Simulation summary

At the r²SCAN level, a neutral Rh vacancy defect (VRh) in rhombohedral Ca₂RhZn₃ (space group R3̄m) (vs. pure elements, 24 atoms/cell) shows a defect formation energy of 2.12 eV.
According to r²SCAN, a neutral Sc vacancy defect (VSc) (site 2 of 3) in tetragonal Sc₆InAlN₈ (space group P4̄2m) (32-atom host supercell) has a largest local spin magnetic moment μ_spin of 0.159 μ_B.
According to PET-MAD-S 1.6 (machine-learned potential), tetragonal SrMgZnGe₂ (space group I4̄m2) has an incompressibility of 53 GPa.
At the PET-OMat-S (machine-learned potential) level, hexagonal HfTaNb₄N₆ (space group P6̄m2) shows an incompressibility of 317 GPa.
According to HSE, Cd substituting for Sc (CdSc) in monoclinic ScInGaN₃ (space group Cc) (sublattice concentration 1/6) has a calculated widest DOS gap near the Fermi level EF of 1.760 eV, a calculated energy gap between occupied and unoccupied states of 0.797 eV, a net spin magnetisation per cell of 1 μ_B and a largest local spin magnetic moment μ_spin of 0.524 μ_B.
According to r²SCAN, Si substituting for Ge (SiGe) in rhombohedral FeNi₂GeO₆ (space group R3) (sublattice concentration 1/4) has a cell parameter a of 4.917 Å, a lattice constant c of 13.49 Å, an average nearest-neighbor distance at the 6-coordinate dopant site of 1.804 Å and a change in cell volume per atom of -1.088 %.
At the r²SCAN level, orthorhombic CuSn₂ (001) (space group Pnma) (5.9 Å slab) shows a γ_surf of 0.35 J m-2.
According to r²SCAN, Fe substituting for Mn in HMnOCl (space group Cmc21) (1 in 8) has a net spin magnetisation per cell of 1 μ_B and a largest local spin magnetic moment μ_spin of 4.380 μ_B.
According to r2SCAN+SOC, monoclinic Zr₂AlSi₂ (010) (space group C2/c) (10.4 Å slab) has a WF of 3.76 eV.
According to PBEsol+DMFT, N substituting for O (NO) in hexagonal CuAuO₂ (space group P6₃/mmc) (sublattice concentration 1/16) has a largest lasting magnetic moment of any d shell in the paramagnetic regime of 0.740 μ_B and an instantaneous d-shell moment (maximum over sites) of 1.011 μ_B.
According to PET-MAD-S 1.6 (machine-learned potential), orthorhombic ScPdP (space group Pnma) has a V/N of 15.9 Å³/atom.
At the r²SCAN level, tetragonal Co₂B (space group I4/mcm) shows a cell parameter a of 4.920 Å and a lattice constant c of 4.260 Å. Experiment gives it a = 5.01, c = 4.21 Å (CuAl2 type (C16)).
According to GGA-PBEsol, a neutral As vacancy defect (VAs) in orthorhombic SrCaMgPAs (space group Cmc2₁) (60-atom host supercell) has a calculated widest DOS gap near the Fermi level EF of 0.739 eV and a calculated energy gap between occupied and unoccupied states of 0.000 eV.
At the BEEF-vdW level, a neutral Ga vacancy defect (VGa) (next to 5 Ga) in tetragonal BaIrGa₆ (space group P4/mmm) (32-atom host supercell) shows a DOS within ~0.4 eV of EF of 0.448 states/eV per atom.
According to PET-MAD-S 1.6 (machine-learned potential), Pt3In2Sb (space group Cmcm) (remark: without LO-TO splitting) has a highest phonon wavenumber at q = 0 (without LO–TO splitting) of 192 cm^-1.
At the GGA-PBEsol level, a neutral Ge vacancy (site 3 of 12) in Ge3Si (space group Pm) (64-atom cell, Si-rich) (remark: doubtful) shows a defect formation energy of 2.58 eV.
According to GGA-PBEsol, RbLuO2 (space group P63/mmc) has a V/N of 15.9 Å³/atom. As measured, RbLuO2 (R-3m) has a volume of 15.98 Å³/atom (diffraction).
At the r²SCAN level, Al substituting for Ag (AlAg) in cubic AgBC₄N₄ (space group P4̄3m) (sublattice concentration 1/4) shows a net spin magnetisation per cell of 2 μ_B and a largest local spin magnetic moment μ_spin of 0.097 μ_B.
At the r2SCAN+SOC level, Al substituting for Ta (AlTa) in trigonal TaSi₂ (space group P3₁12) (sublattice concentration 1/9) (remark: doubtful: the average over energy may be far from the value at the Fermi level itself, and can even change the other way) shows a DOS within ~0.4 eV of EF of 0.265 states/eV per atom.
At the HSE level, Li substituting for Ag (LiAg) (site 3 of 5) in trigonal PdAg₅Sn₂ (space group P3m1) (doped with 20% lithium) shows a DOS within ~0.4 eV of EF of 0.281 states/eV per atom.
At the GGA-PBEsol level, Sc substituting for Y in Y2NbIr3 (space group P63/mmc) (1 in 12) shows a cell parameter a of 5.538 Å, a lattice constant c of 8.229 Å, an average nearest-neighbor distance at the 16-coordinate dopant site of 3.160 Å and a change in cell volume per atom of -0.548 %.
At the SCAN level, a neutral Al vacancy defect (VAl) (site 4 of 4) in triclinic In₂Al₄AsSb₅ (space group P1) (vs. pure elements, 24 atoms/cell) (remark: doubtful: it includes the strain energy of another functional's geometry) shows a defect formation energy of 2.54 eV.
At the HSE level, KHBr2 (space group P63/mmc) shows a calculated widest DOS gap near the Fermi level EF of 5.604 eV and a calculated energy gap between occupied and unoccupied states of 5.604 eV.
At the GGA-PBEsol level, Si substituting for In (SiIn) in hexagonal Hf₃InN₂ (space group P6₃/mmc) (sublattice concentration 1/6) shows a substitution energy E_sub of -0.32 eV.
At the GGA-PBEsol level, a neutral Ge vacancy (site 1 of 3) in Ti3Nb3Ge4 (space group Amm2) (40-atom cell, from the pure elements) shows a defect formation energy of 3.20 eV.
According to SevenNet-0 (machine-learned potential), tetragonal IrPd₈ (space group I4/mmm) has a polycrystalline shear modulus in the Voigt-Reuss-Hill approximation of 47.21 GPa, a VRH Young's modulus of 129.7 GPa, a C11 of 253.6 GPa, a C12 of 100.5 GPa, a C13 of 156.4 GPa and a C33 of 206.7 GPa.
According to optB88-vdW, hexagonal TaAu₅ (101̄0) (space group P6̄2m) (12.8 Å slab) (remark: doubtful: it includes the strain energy of another functional's geometry) has a γ_surf of 1.61 J m-2.
According to HISS, tetragonal Ta₈Co (space group I4/mmm) has a DOS within ~0.2 eV of EF of 0.722 states/eV per atom.
At the r2SCAN-L level, orthorhombic CaNi₂AlGa (space group F222) shows a DOS within ~0.4 eV of EF of 0.579 states/eV per atom.
According to MACE-MPA-0 (machine-learned potential), tetragonal BaCaSb (space group P4/nmm) has a C44 of 12.10 GPa and a Hill-averaged Poisson ratio of 0.241.
At the MACE-MPA-0 (machine-learned potential) level, Nb3V2W3 (space group Cmmm) shows an E_form of -0.04 eV per atom.
At the r²SCAN level, monoclinic RhPt₈Al₂ (space group C2/m) shows a minimum nearest-neighbour distance of 2.590 Å.